Within r²SCAN+rVV10, Aurivillius-phase Sr2Bi4Ti5O18 (Aea2, #41) is found to have a bulk elastic modulus of 104 GPa.
Ga7AlO12 (P-1) was studied in DFT (r2SCAN), where its bulk elastic modulus equals 185 GPa.
Co2TiSi (Fm-3m, #225) was studied in DFT (r2SCAN), where its bulk elastic modulus equals 218 GPa.
Within r²SCAN+rVV10, 2H-PbI2 (P-3m1, #164) is found to have a bulk elastic modulus of 14 GPa. In experiments on PbI2 (P-3m1), the bulk modulus is 14.71 GPa (CdI2 type, 298 K, isothermal, Hill average from single-crystal constants, Brillouin scattering).
Al4Sb3As (P-43m) was studied in r²SCAN+rVV10, where its bulk elastic modulus equals 61 GPa.
Within r²SCAN+D4, NdMoBO6 (P21/c, #14) is found to have a bulk elastic modulus of 97 GPa.
Within DFT (r2SCAN), Nb2Se2S (P21/m, #11) is found to have a bulk elastic modulus of 78 GPa.
Within DFT (r2SCAN), monoclinic Cr3Te4 is found to have a bulk elastic modulus of 53 GPa. Experimentally, it has a bulk modulus of 43 GPa (powder, synchrotron XRD in diamond anvil cell to 30 GPa).
Within DFT (r2SCAN), ScCoGe (Pnma, #62) is found to have a bulk elastic modulus of 116 GPa.
Li4Mn3Ti5O16 (Cm, #8) was studied in r²SCAN+U, where its bulk elastic modulus equals 136 GPa.
ordered Mg2.5Zn0.5N2 (Pmmn, #59) was studied in DFT (r2SCAN), where its bulk elastic modulus equals 123 GPa.
Pd7B3 (P63mc, #186) was studied in DFT (r2SCAN), where its bulk elastic modulus equals 188 GPa.
ZnHPO4·H2O (P1, #1) was studied in r²SCAN+rVV10, where its bulk elastic modulus equals 41 GPa.
Within DFT (r2SCAN), Sr5Al6O14 (Cmc21) is found to have a bulk elastic modulus of 99 GPa.
Within DFT (r2SCAN), ordered Ga0.5Al0.5O (R-3m, #166) is found to have a bulk elastic modulus of 177 GPa.
Within DFT (r2SCAN), GdRuSn (P4/nmm, #129) is found to have a bulk elastic modulus of 85 GPa.
PdGe2 (Pnnm, #58) was studied in DFT (r2SCAN), where its bulk elastic modulus equals 113 GPa.
Cu2BeSnTe4 (I-4) was studied in r²SCAN+rVV10, where its bulk elastic modulus equals 57 GPa.
Within r²SCAN+rVV10, hexagonal perovskite Ba5Ta4O15 is found to have a bulk elastic modulus of 133 GPa.
ordered Mg0.8Cd0.2S (R3m, #160) was studied in r²SCAN+rVV10, where its bulk elastic modulus equals 61 GPa.
Within DFT (r2SCAN), Sr2GeS4 (Ama2) is found to have a bulk elastic modulus of 37 GPa.
Cu2ZnGa (Fm-3m, #225) was studied in DFT (r2SCAN), where its bulk elastic modulus equals 133 GPa.
Nd3Ta2N6 (I4/mmm) (no spin) was studied in DFT (r2SCAN), where its bulk elastic modulus equals 182 GPa.
Within DFT (PBEsol), MgNi4As2 (P42/mnm, #136) is found to have a bulk elastic modulus of 154 GPa.
β-Si3N4 was studied in DFT (r2SCAN), where its bulk elastic modulus equals 255 GPa. When it is measured, the bulk modulus is 234 GPa (β, ceramic, hot-pressed, textured).
Within DFT (r2SCAN), Fe10GaB3 (Fm-3m) is found to have a bulk elastic modulus of 183 GPa.
Within DFT (r2SCAN), MnVO4 (Cmcm) is found to have a bulk elastic modulus of 106 GPa.
Within DFT (r2SCAN), Cu2SnTeSe2 (Imm2, #44) is found to have a bulk elastic modulus of 58 GPa.
Ti3Nb3Sn2 (R32) was studied in DFT (r2SCAN), where its bulk elastic modulus equals 143 GPa.
Within r²SCAN+U, NaCaMnO4 (Pnma) is found to have a bulk elastic modulus of 69 GPa.
Within DFT (r2SCAN), Ho5GaS4 (I4/m, #87) is found to have a bulk elastic modulus of 91 GPa.
Within r²SCAN+U, KBaCd2V3O11 (P21/c, #14) is found to have a bulk elastic modulus of 43 GPa.